Simulation summary

DD-RSH-CAM gives the point defect Pd_Zr in reidite (zirconium(IV) silicate) (I4_1/a, no. 88) (site fraction 1/4) (remark: doubtful) a computed widest gap near the Fermi level of 4.009 eV. Measurements on undoped ZrSiO4 (body-centred tetragonal, I41/amd) find a band gap of 6.5 eV (approximate).
r²SCAN50 predicts that the neutral point defect V_Zn (site 4 of 5) in MgZn7SSe7 (Cm, no. 8) (simulation box of 32 atoms) (remark: doubtful: a hybrid seldom loses a moment, so this one has probably kept a false state from its start) has a computed widest gap near the Fermi level of 3.727 eV, a computed gap between filled and empty levels of 0.000 eV, a net spin moment of the cell of 0.000 μB and a largest spin moment on one atom of 0.000 μB.
HSE06 gives Cd4ZnS4Se (Imm2, no. 44) a computed widest gap near the Fermi level of 1.979 eV and a computed gap between filled and empty levels of 1.979 eV.
HSE06 predicts that Cd4GaP7 (P1, no. 1) (large pair separation) has a computed widest gap near the Fermi level of 0.451 eV, a computed gap between filled and empty levels of 0.451 eV and an interaction energy of the pair (negative for attraction) of -0.329 eV.
GW (G₀W₀@r²SCAN) gives SnPtO4 (I4_1md, no. 109) a computed widest gap near the Fermi level of 2.484 eV and a computed gap between filled and empty levels of 2.484 eV.
HSE06 gives Cd substituting for Ag (site 3 of 4) in Ag2WO4 (Pnnm) (1 in 16) (remark: doubtful: it relaxed to a cell whose proportions differ from the given one's by over 8%) a computed widest gap near the Fermi level of 3.036 eV and a computed gap between filled and empty levels of 0.000 eV. Experimentally, undoped Ag2WO4 (β) has an optical gap of 2.93 eV (powder, UV-vis diffuse reflectance).
HSE06 gives the point defect Bi_Te (site 4 of 5) in ordered Mg0.2Cd0.8Te (R3m, no. 160) (site fraction 1/20) (remark: doubtful) a computed widest gap near the Fermi level of 1.125 eV.
r²SCANh gives the point defect S_O (4-fold site) in BaCoSe2O8 (R-3, no. 148) (site fraction 1/24) a computed widest gap near the Fermi level of 3.317 eV, a computed gap between filled and empty levels of 3.317 eV, a net spin moment of the cell of 9 μB and a largest spin moment on one atom of 2.702 μB.
vdW-DF-cx gives fergusonite yttrium orthoniobate (C2/c, no. 15) a computed widest gap near the Fermi level of 3.614 eV and a computed gap between filled and empty levels of 3.614 eV. In the lab, it shows a band gap of 4.56 eV (monoclinic fergusonite, powder, 300 K, diffuse reflectance).
LC-ωPBE predicts that CuGa2AsSe2 (I-4m2) has a computed widest gap near the Fermi level of 5.593 eV and a computed gap between filled and empty levels of 5.593 eV.
vdW-DF2 gives the point defect Cl_O (2-fold site) in TiO2 (titanium(IV) oxide) (I4/m, no. 87) (site fraction 1/24) a computed widest gap near the Fermi level of 1.704 eV and a computed gap between filled and empty levels of 0.000 eV. In experiments on undoped TiO2 (phase not stated), the band gap is 3.1 eV (approximate).
r2SCAN gives K substituting for Ba in BaZn2Sb2 (Pnma) (25% K) a computed widest gap near the Fermi level of 0.249 eV and a computed gap between filled and empty levels of 0.000 eV.
r²SCAN+D3(BJ) gives a neutral P vacancy in CsCaP (P4/nmm) (48-atom cell) (remark: doubtful: the moment doesn't fit the electron count, so bands are partly filled on this k-mesh) a computed widest gap near the Fermi level of 0.789 eV and a computed gap between filled and empty levels of 0.000 eV.
HSE06 gives the neutral point defect V_K (18-fold site) in K3Cu3As2 (R-3m, no. 166) (simulation box of 32 atoms) a computed widest gap near the Fermi level of 1.626 eV and a computed gap between filled and empty levels of 0.000 eV.
r²SCAN+D3(BJ) gives the point defect Cl_Te (site 3 of 3) in Mo4S2Se3Te3 (P1, no. 1) (site fraction 1/6) a computed widest gap near the Fermi level of 0.562 eV and a computed gap between filled and empty levels of 0.000 eV.
HSE06 predicts that the neutral point defect As_Si (site 2 of 3) in a sheet of SiAs (silicon monoarsenide) (simulation box of 36 atoms) has a computed widest gap near the Fermi level of 1.694 eV and a computed gap between filled and empty levels of 0.000 eV.
LDA gives the neutral point defect V_Ag in Ag2PdO2 (C2/m, no. 12) (simulation box of 35 atoms) a computed widest gap near the Fermi level of 0.490 eV and a computed gap between filled and empty levels of 0.000 eV.
PBEsol predicts that mullite-type Bi2Al4O9 has a computed widest gap near the Fermi level of 2.706 eV and a computed gap between filled and empty levels of 2.706 eV.
SCAN+rVV10 gives the point defect P_N in AgH3NBr (P2_1/m, no. 11) (site fraction 1/12) a computed widest gap near the Fermi level of 2.525 eV and a computed gap between filled and empty levels of 2.525 eV.
HSE06 predicts that Ag3SO4F (P-43m, no. 215) has a computed widest gap near the Fermi level of 2.620 eV and a computed gap between filled and empty levels of 2.620 eV.
r²SCAN+rVV10 gives the point defect P_O in Sn2CN2O (Pccn, no. 56) (site fraction 1/8) a computed widest gap near the Fermi level of 1.415 eV and a computed gap between filled and empty levels of 0.000 eV.
DSH gives F substituting for O in Cs4RbCuO2Se (P4/mmm) (1 in 8) (remark: doubtful: the run may have ended in a false, metastable or unconverged electronic or spin state) a computed widest gap near the Fermi level of 1.757 eV and a largest spin moment on one atom of 0.371 μB.
HISS gives the point defect Re_Ga (6-fold site) in Ga2GeO5 (Pnnm, no. 58) (site fraction 1/8) (remark: doubtful: the cell isn't fully relaxed) a computed widest gap near the Fermi level of 2.424 eV, a computed gap between filled and empty levels of 1.728 eV, a net spin moment of the cell of 2 μB and a largest spin moment on one atom of 1.254 μB.
RS-DDH gives Ti substituting for W in wolframite-type MgWO4 (P2/c) (1 in 8) (remark: doubtful) a computed widest gap near the Fermi level of 2.947 eV. As measured, undoped MgWO4 (wolframite, P2/c) has a band gap of 4.06 eV (direct, optical absorption).